| Compound | Symmetry | Case | Method | Result | observed |
|---|---|---|---|---|---|
| Ti2ZrS6 | C2/m, No. 12 | - | r2SCAN+rVV10 | density ρ 3.42 g cm⁻³; signed distance to the hull of all other phases (positive above) 18 meV per atom; E_coh per atom 5.40 eV atom⁻¹ | - |
| Ti3B2 | P4/mbm, No. 127 | - | r2SCAN meta-GGA | volume 11.8 A^3/atom | - |
| epsilon-InAu3 | - | - | r2SCAN meta-GGA | Allen-Dynes logarithmic average frequency ωln calculated with the r2SCAN functional 5.6 meV; λL (clean limit, r2SCAN) 30 nm; coherence length ξ of the defect-free superconductor calculated with the r2SCAN functional 1141 nm; superconducting gap variation over the Fermi surface (r2SCAN) 30 %; λ⟨ω²⟩ (r2SCAN) 35 meV² | - |
| LiPtH2 | P4/mmm | element: H | r2SCAN, harmonic | r2SCAN frequency of the lowest optical mode at Γ (negative values denote imaginary frequencies) 230 cm-1; highest optical phonon frequency at the Gamma point calculated with r2SCAN without LO/TO splitting 1573 cm-1; lowest r2SCAN vibrational frequency among modes that double the unit cell (negative for an imaginary mode) 62 cm-1; frequency of the most unstable phonon mode from r2SCAN (negative, or 0 if all modes are stable) 0 cm-1; maximum phonon frequency (r2SCAN) 1828 cm-1; centre of gravity of the r²SCAN vibrational density of states 560 cm-1 | - |
| ZnGeTe2 | P3m1, No. 156 | - | HSE06 hybrid DFT | computed minimum direct energy gap 1.94 eV | - |
| PdTeSe | P3m1, No. 156 | - | DFT (PBEsol) | ωln 11.9 meV; London penetration depth λL in the clean limit 44 nm; ξ_clean 868 nm; λep⟨(ħω)²⟩ 97 meV² | - |
| K8Li6Be6SiF30 | P3 | - | r2SCAN+rVV10 | density ρ 2.14 g cm⁻³; E_coh per atom 4.75 eV atom⁻¹ | - |
| L10 PtCo | - | - | r2SCAN meta-GGA | volume 13.3 A^3/atom | volume = 13.34 Å³/atom (diffraction) |
| HfSiTe | P4/nmm, No. 129 | - | r2SCAN+rVV10, from the Fermi surface | average plasma frequency 3.68 eV | - |
| NiMgN | P-6m2, No. 187 | - | DFT (PBEsol) | ΔEf -0.36 eV atom⁻¹ | - |
| Rh3Ac4 | I-43d, No. 220 | - | DFT (PBEsol) | PBEsol orientation-averaged coefficient of linear thermal expansion α at room temperature in the full quasiharmonic approximation 15.0 ppm/K; fraction of the positive contribution to thermal expansion canceled by modes with negative Grüneisen parameters at room temperature (PBEsol) 0.0 % | - |
| ZnLiPS4 | I-4, No. 82 | - | r2SCAN, of the electrons alone, at long wavelengths | birefringence Δn 0.018 | - |
| ordered CoAs0.5P1.5 | P2_1, No. 4 | - | r2SCAN meta-GGA | volume 13.5 A^3/atom | - |
| Ba2BiSb2 | Immm | - | r2SCAN+rVV10 | solar-weighted absorptance of a planar surface 54 %; quasi-static Q_LSPR (−ε1/ε2) at 633 nm 0.00; reflectance R at λ = 633 nm 47 %; light transmittance τv of a layer of thickness 10 nm under daylight illumination 36 %; polarization contrast in reflectance at 633 nm 36 points; plasma frequency anisotropy ωp,mid/ωp,max along the principal axes 0.51 | - |
| InCs2F5 | Cmmm, No. 65 | - | r2SCAN meta-GGA | density ρ 4.60 g cm⁻³; E_coh per atom 3.97 eV atom⁻¹ | - |
| InScS3 | R-3, No. 148 | - | HSE06 hybrid DFT | computed minimum direct energy gap 2.81 eV | - |
| TlCuSi2As4 | I-4, No. 82 | - | HSE06 hybrid DFT | ΔEf -0.08 eV atom⁻¹ | - |
| LuTe5 | P4/nmm, No. 129 | - | r2SCAN+rVV10 | density ρ 7.35 g cm⁻³; signed distance to the hull of all other phases (positive above) 70 meV per atom; E_coh per atom 3.43 eV atom⁻¹; D(EF) 0.36 per eV per atom | - |
| CuBO2 | R-3m | - | vdW-DF-cx | volume 7.6 A^3/atom | - |
| Ru2NbAl | Fm-3m | - | r2SCAN meta-GGA | average 400–700 nm optical absorption per particle volume for a small spherical nanoparticle in water 4.5 μm² per μm³ | - |
| olivine-type Mg2SiS4 | Pnma, No. 62 | - | r2SCAN meta-GGA | volume 20.0 A^3/atom | - |
| ordered MnSe0.75S0.25 | R-3m, No. 166 | - | HSE06 hybrid DFT | computed minimum direct energy gap 2.98 eV | - |
| In6Te2Se7 | Cm, No. 8 | - | r2SCAN+rVV10 | electron DOS mass 0.122 m_e; minimum directional electron effective mass 0.124 m_e; effective electron mass mn* in the direction of largest mass 0.136 m_e; energy of the next band above the CBM at the same k-point, relative to the CBM 1.32 eV; hole DOS mass 5.73 m_e; hole effective mass in the lightest direction 0.969 m_e | - |
| ScKS2 | R-3m, No. 166 | - | HSE06 hybrid DFT | computed band gap 2.82 eV | - |
| LaTiO3F | Cmc21 | - | r2SCAN meta-GGA | ΔEf -3.74 eV atom⁻¹ | - |
| A15 ReMo3 | - | - | DFT (PBE) | volume 15.7 A^3/atom | - |
| YSiI | P-3m1, No. 164 | wavelength: 633, thickness: 10 | PBE, for the best-conducting or the mean polarisation | first plasmon energy Ep (best-conducting or mean polarisation) 15.22 eV | - |
| δ-CdI2O6 | - | - | r2SCAN meta-GGA | clamped-ion dielectric permittivity ε(∞) 4.00 | - |
| Mo3ScB4 | Amm2, No. 38 | - | time-dependent LDA | energy loss at the strongest EEL peak by time-dependent density functional theory 23.6 eV | - |
| CuAgBaGeS4 | I-4, No. 82 | - | r2SCAN meta-GGA | net magnetization 0.00 Bohr magnetons per atom | - |
| Rb2CsOBr | P4/mmm, No. 123 | - | HSE06 hybrid DFT | computed band gap 1.38 eV | - |
| Al3Pt2MgLi2 | P-4m2, No. 115 | - | r2SCAN meta-GGA | density ρ 7.36 g cm⁻³; signed distance to the hull of all other phases (positive above) -5 meV per atom; E_coh per atom 4.21 eV atom⁻¹; D(EF) 0.28 per eV per atom | - |